Computed values

Ruddlesden-Popper Sr2TiO4, under +2.25% shear between [001] and [110]
functional: HSE06
calculated energy band gap: 3.5 eV
observed: unstrained Sr2TiO4 (I4/mmm): band gap 3.52 eV (powder, 295 K, diffuse reflectance)